Calculated properties

Crystal & Symmetry & System & Method & Result & experiment \\
\hline
BiSbSeTe₂ & - & atomically thin sheet & PBE+D3(BJ) & electron band mass 0.10 m_e & - \\
ordered Hf₀.₇₅Zr₀.₂₅N & Cmmm, orthorhombic & under 1.5 GPa pressure & DFT (PBE) & volume 11.7 A^3/atom & - \\
layered hexagonal AlN & P63/mmc & +0.75% biaxial strain in the (10-10) plane & HSE06@PBE & calculated minimum direct band gap 4.426 eV & AlN (F-43m): smallest direct gap = 5.93 eV (film, spectroscopic ellipsometry) \\
InGaAsP & Cm & -3% biaxial strain in the (010) plane & WC & strain-induced change in total energy 18.82 meV/atom; average in-plane stress (σ_xx + σ_yy)/2 (tensile > 0) -4.160 GPa & - \\